the lead titanium tin oxide Pb2TiSnO6 in #225 was studied in SevenNet-l3i5 (machine-learned potential), where its bulk modulus equals 161 GPa.
Within PW91, Ag5CuSn2 in Pmm2 (-0.5% uniaxial strain along [010]) is found to have a density of states within about 0.2 eV of the Fermi level of 0.286 states/eV per atom.
the ruthenium zirconium molybdenum nitride RuZrMo4N6 in #156 was studied in GGA-PBE, where its volume equals 10.4 Å³ per atom.
Within r²SCAN, TiSiO4 in #216 is found to have a Poisson's ratio (Hill average) of 0.392, a longitudinal speed of sound in a polycrystal of 9.197 km/s, a transverse speed of sound in a polycrystal of 3.874 km/s and an elastic Debye temperature of 476.1 K.
Within LDA (VWN), SnCuO2 in P4mm (at 4 GPa) is found to have a density of states within about 0.2 eV of the Fermi level of 0.517 states/eV per atom and a mean Fermi velocity of 3.182 10⁵ m/s.
La2Ag2Ge3O10 in #139 was studied in PBE+U, where its hole mass (harmonic mean over directions) equals 1.624 m_e.
Within GGA-PBE, face-centered cubic Hg (remark: doubtful) is found to have a volume of 31.1 Å³ per atom. As measured, Hg (P21/c) has a volume of 45.13 Å³/atom (diffraction).
the Ti-Ni-Al compound TiNiAl in #38 was studied in PET-OMat-S (machine-learned potential), where its volume equals 14.0 Å³ per atom.
Within revPBE, HfSn2SiO8 in #65 is found to have a hole mass (harmonic mean over directions) of 1.825 m_e.
Pd2Ir2GeSi3 in #6 was studied in GGA-PBE, where its volume equals 15.3 Å³ per atom.
BaCl2 in Pnma (on the lattice of BaBr2) was studied in r²SCAN (remark: without LO-TO splitting), where its highest zone-center phonon equals 175 cm⁻¹.
the gallium phosphide GaP in #166 was studied in PBE+SOC, where its volume equals 21.4 Å³ per atom. Experimentally, GaP (F-43m) has a volume of 20.24 Å³/atom (diffraction).
Within mBJ, MgZn2O3 in P3m1 (at 6 GPa) is found to have a computed smallest direct gap of 3.062 eV. In the lab, MgZn2O3 (alloy, P63mc) shows a band gap of 3.99 eV (film, optical transmission).
Within r²SCAN, the Rh-Cu-Al compound RhCu2Al3 in #42 (external pressure of 10 GPa) is found to have a computed band gap of 0.00 eV.
the zirconium tungsten molybdenum nitride ZrWMo2N4 in #10 (uniaxial strain ∥ [010]: +1.5%) was studied in GGA-PBEsol, where its volume equals 10.4 Å³ per atom.
Within GGA-PBEsol, hcp Co in #194 is found to have an elastic constant C13 of 128.4 GPa, an elastic constant C33 of 466.6 GPa, an elastic constant C44 of 111.8 GPa, a largest spin moment on one atom of 1.655 μB, a Poisson's ratio (Hill average) of 0.284 and a longitudinal speed of sound in a polycrystal of 6.565 km/s. As measured, it has a C13 of 103 GPa (hcp), a C33 of 358.1 GPa (hcp, single crystal, 298 K, adiabatic), a C44 of 75.5 GPa (single crystal, 300 K), an ordered moment of 1.71 μB (powder, for Co), a Poisson's ratio of 0.32 (α (hexagonal)) and a longitudinal speed of sound of 5730 m/s (hcp, 293 K).
Within GGA-PBEsol, In5BN4P2 in P3m1 (+2% biaxial strain in the (0001) plane, other dimensions held) is found to have a mean distance to the nearest neighbour of 2.095 Å, a shortest distance from N to its first shell of neighbours of 1.542 Å and a longest distance from N to its first shell of neighbours of 2.215 Å.
Within r²SCAN, Lu4Se3S in #221 (remark: doubtful) is found to have a density of states within about 0.2 eV of the Fermi level of 0.394 states/eV per atom.
the Nb-Fe-Co-Cu compound NbFeCo3Cu3 in #115 (uniaxial strain ∥ [001]: -1.2%) was studied in GGA-PBEsol, where its lattice constant a equals 3.594 Å, its lattice constant c equals 7.117 Å, its density equals 9.323 g/cm³, its mean distance to the nearest neighbour equals 2.492 Å, its shortest distance from Nb to its first shell of neighbours equals 2.541 Å and its longest distance from Nb to its first shell of neighbours equals 2.589 Å.
the Fe-Pt-Co compound FePtCo in #156 was studied in EAM (force field) (remark: without LO-TO splitting), where its highest zone-center phonon equals 274 cm⁻¹.
Within r²SCAN, KLaRu2O6 in I-42m (-1.5% biaxial strain in the (001) plane) is found to have a strain normal to the (001) plane of 1.242 %.
Within PBE0@PBE, Cd2SeTe in R3m (+3% biaxial strain in the (0001) plane) is found to have a computed smallest direct gap of 1.450 eV.
Within LDA (VWN), Cd3SnS2Se2 in #156 is found to have an electron effective mass of 0.19 electron masses.
Within GGA-PBEsol, ZnSiN2 in #156 (biaxially strained by +0.75% in the (0001) plane) is found to have a strain normal to the (0001) plane of -0.338 %.
the potassium lithium gold oxide KLi2AuO2 in #107 was studied in PBEsol+D3(BJ), where its computed band gap equals 2.64 eV.
A sheet of PtSSe was studied in r²SCAN, where its computed band gap equals 1.76 eV.
Within GGA-PBE, the tin fluoride SnF2 in #92 (biaxially strained by -1% in the (110) plane) is found to have a static dielectric constant of 14.9.
LiFePO4 in #148 was studied in LAK (remark: not the ground state), where its largest spin moment on one atom equals 3.650 μB. In the lab, LiFePO4 (olivine, orthorhombic, Pnma) shows an ordered moment of 4.09 μB (for Fe, quoted from earlier work).
the magnesium zinc oxide MgZnO2 in #166 was studied in SevenNet-l3i5 (machine-learned potential), where its energy relative to the Cm structure equals 33.99 meV/atom.
Within GGA-PBEsol, Zr4CN3 in Pm-3m (-3% biaxial strain in the (001) plane) (remark: doubtful) is found to have an energy relative to the unstrained cell of 48.91 meV/atom.
tetragonal YOCl (biaxially strained by -1.5% in the (001) plane) was studied in MACE-MPA-0 (machine-learned potential), where its volume equals 16.7 Å³ per atom. Experiment gives unstrained YOCl (P4/nmm) a volume of 16.75 Å³/atom (diffraction).
Within LDA, the bismuth titanium aluminum oxide Bi2TiAlO6 in #87 (external pressure of 12 GPa) is found to have a density of states within about 0.2 eV of the Fermi level of 0.322 states/eV per atom.